Calculated properties

With r2SCAN meta-GGA, we obtain for Sr6NiPt [P-31c] a ρ × λ (worst axis) of 52.5 ×10⁻¹⁶ Ω m² and a current spin polarization of 2 %.
With HSE06 hybrid DFT, we obtain for trigonal Ag1 Cs1 Fe2 I8 [P-3] a computed direct gap Eg^dir of 1.95 eV and a computed fundamental gap including spin–orbit effects of 1.81 eV.
Calculations on NbRhP2 [Pnma] with r2SCAN meta-GGA yield an absorptive part ε2 of the interband dielectric function averaged from 800 to 2500 nm of 32.
Calculations on rhombohedral Ag1 Pd4 Pt2 [R-3m] with r2SCAN meta-GGA yield an imaginary dielectric function ε2 (interband only) at 0.5 eV of 97, an imaginary dielectric function ε2 (interband only) at 0.75 eV of 55, an imaginary dielectric function ε2 (interband only) at 1 eV of 41, an imaginary dielectric function ε2 (interband only) at 1.25 eV of 33, an imaginary dielectric function ε2 (interband only) at 1.5 eV of 27 and an imaginary dielectric function ε2 (interband only) at 2 eV of 17.
Calculations on rhombohedral Ba4 Hf5 O15 Sr1 [R-3m] with r2SCAN meta-GGA yield an average Bader charge of Ba of 1.57 e, an average Bader charge of Sr of 1.65 e, an average Bader charge of Hf of 2.68 e and an average Bader charge of O of -1.42 e.
With r2SCAN meta-GGA, we obtain for cubic Gd4 O19 Ru6 [I23] a magnetization of 1.24 T and a spin polarisation at the Fermi level of -100 %.
With r2SCAN+rVV10, we obtain for cubic Sc1 Te8 Y6 [Fm-3m] an imaginary dielectric function ε2 (interband only) at 0.5 eV of 14, an imaginary dielectric function ε2 (interband only) at 0.75 eV of 5.6, an imaginary dielectric function ε2 (interband only) at 1 eV of 2.4, an imaginary dielectric function ε2 (interband only) at 1.25 eV of 1.8, an imaginary dielectric function ε2 (interband only) at 1.5 eV of 2.3 and an imaginary dielectric function ε2 (interband only) at 2 eV of 2.2.
With r2SCAN meta-GGA, we obtain for orthorhombic Al1 La2 Pd9 [Cmmm] a volume-specific absorption cross-section σ_abs/V of a small sphere in H₂O (400–700 nm) of 16 μm²/μm³ and a volume-specific absorption cross-section σ_abs/V of a small sphere in H₂O (700–1350 nm) of 4.3 μm²/μm³.
Calculations on tetragonal La1 Pd5 Y4 [P4/mmm] with r2SCAN meta-GGA yield a La 5d orbital occupancy per atom of 2.2, a barycentre of the filled part of the La 5d band referenced to the Fermi energy of -2.19 eV, a La 4f orbital occupancy per atom of 0.2, a barycentre of the filled part of the La 4f band referenced to the Fermi energy of -1.99 eV, an Y 4d orbital occupancy per atom of 2.0 and a barycentre of the filled part of the Y 4d band referenced to the Fermi energy of -2.47 eV.
With r2SCAN+U, we obtain for trigonal Bi1 Fe1 O6 Sb1 [P312] a principal component of the electric field gradient at the bismuth site of -5.89 ×10²¹ V/m², an EFG asymmetry parameter η at the Bi site of 0.00, a Bi NQCC (absolute value) of 60.1 MHz, a maximum bismuth nuclear quadrupole resonance (NQR) frequency of 10.0 MHz, a principal component of the electric field gradient at the iron site of 2.37 ×10²¹ V/m² and an EFG asymmetry parameter η at the Fe site of 0.00.
Calculations on orthorhombic O6 Os1 Rb1 Sb1 [Imma] with r2SCAN meta-GGA yield a computed fundamental gap including spin–orbit effects of 0.00 eV.
With r2SCAN meta-GGA, we obtain for monoclinic Cu1 Na1 Se4 U1 [P21/m] a Cu 3d projected DOS at the Fermi level (states/eV per Cu atom) of 0.093, a U 6d projected DOS at the Fermi level (states/eV per U atom) of 0.031, a U 5f projected DOS at the Fermi level (states/eV per U atom) of 0.46 and a Se 4p projected DOS at the Fermi level (states/eV per Se atom) of 0.089.
With r2SCAN meta-GGA, we obtain for tetragonal Ba5 F1 Ge3 [I4/mcm] a NN Ge–Ge separation of 2.53 Å, a NN Ba–F separation of 2.65 Å and a NN Ba–Ge separation of 3.47 Å.
With r2SCAN meta-GGA, we obtain for DyCu3Ga2 [P6/mmm] a formation energy of -0.4 eV per atom.
Calculations on Ni2PdSi2 [C2/m] with r2SCAN meta-GGA yield an absorptive part ε2 of the interband dielectric function averaged from 800 to 2500 nm of 35.
Calculations on trigonal Ba3 Co1 O9 Sb2 [P-3m1] with HSE06 hybrid DFT yield a maximum absolute local magnetic moment on Co (atomic-sphere integration) of 2.65 μB. Experimentally, Ba3 Co1 O9 Sb2 (6-layer polytype, P63/mmc) has an ordered moment of 1.35 μB (for Co, 2.3 K, powder neutron diffraction).
With r2SCAN meta-GGA, we obtain for monoclinic N4 Sc1 Zr5 [C2/m] a mean Sc Bader volume of 9.0 Å^3, a mean Zr Bader volume of 16.8 Å^3 and a mean N Bader volume of 13.0 Å^3.
Calculations on Li2Sn5 [P4/mbm] with r2SCAN meta-GGA yield a density of states at the Fermi energy including spin-orbit interaction of 0.37 per eV per atom.
With r2SCAN meta-GGA, we obtain for β-brass (CuZn) [Pm-3m] an elastic constant C11 of 147 GPa, an elastic constant C12 of 130 GPa and an elastic constant C44 of 99.3 GPa. In experiments on it, the C11 is 127.9 GPa (beta-brass, single crystal, 298 K, ultrasonic pulsing), the C12 is 109.7 GPa (single crystal) and the C44 is 82 GPa (B2, single crystal, 298 K).
Calculations on orthorhombic Al3 Sc3 Zr2 [Immm] with r2SCAN meta-GGA yield an average Bader charge of Sc of 1.23 e, an average Bader charge of Zr of 0.20 e and an average Bader charge of Al of -1.37 e.
With r2SCAN+rVV10, we obtain for trigonal Ca3 P2 [P-3m1] an in-plane electron effective mass m*ab of 0.93 mₑ and an effective electron mass in the c direction of 0.67 mₑ.
Calculations on orthorhombic Fe5 Mo1 Ti6 [Cmmm] with r2SCAN meta-GGA yield a NN Ti–Fe separation of 2.58 Å and a NN Ti–Mo separation of 2.63 Å.
With r2SCAN meta-GGA, we obtain for orthorhombic La1 Pd1 Zn3 [Cmcm] a Pd NQCC (absolute value) of 214 MHz and a maximum palladium nuclear quadrupole resonance (NQR) frequency of 62.9 MHz.
Calculations on monoclinic Ca2 Nb2 O7 [C2/m] with r2SCAN meta-GGA yield a bulk modulus of 92 GPa.
Calculations on triclinic F5 O7 V6 [P1] with r2SCAN+U yield a bulk modulus of 178 GPa.
Calculations on orthorhombic Cu2 Na1 O2 [Pnma] with r2SCAN+U yield an average Bader charge of Na of 0.86 e, an average Bader charge of Cu of 0.77 e and an average Bader charge of O of -1.20 e.
Calculations on orthorhombic Mg1 O3 Sn2 [Pnma] with r2SCAN meta-GGA yield a VB1–VB2 splitting of 0.49 eV.
With r2SCAN meta-GGA, we obtain for tetragonal Ca1 Pd1 Si2 Zn1 [I-4m2] a reflectance at a wavelength of 450 nm of 42 %, a reflectance at a wavelength of 550 nm of 38 %, a reflectance at a wavelength of 633 nm of 38 % and a reflectance at a wavelength of 650 nm of 37 %.
With r2SCAN+rVV10, we obtain for trigonal S1 Y2 [P-3m1] an electron count per formula unit in the interstitial region of 0.06.
Calculations on orthorhombic Bi2 La1 Pd8 [Immm] with r2SCAN meta-GGA yield a La 5d projected DOS at the Fermi level (states/eV per La atom) of 0.30, a La 4f projected DOS at the Fermi level (states/eV per La atom) of 0.038, a Pd 4d projected DOS at the Fermi level (states/eV per Pd atom) of 0.27, a Bi 6s projected DOS at the Fermi level (states/eV per Bi atom) of 0.077 and a Bi 6p projected DOS at the Fermi level (states/eV per Bi atom) of 0.50.
With r2SCAN shifted to the HSE06 gap, we obtain for orthorhombic Ca1 F4 Mg1 [Cmc21] a RI (long-wavelength limit) of 1.42, an ion-clamped dielectric constant of 2.02, a refractive index at a wavelength of 589 nm of 1.43, a zero-frequency electronic birefringence Δn(0) of 0.019, a birefringence value (Δn) at λ = 589 nm of 0.019 and an Abbe's number of 110.
With r2SCAN meta-GGA, we obtain for rhombohedral Ga1 Mo4 S8 [R3m] an average Bader charge of Ga of 1.31 e, an average Bader charge of Mo of 1.28 e and an average Bader charge of S of -0.80 e.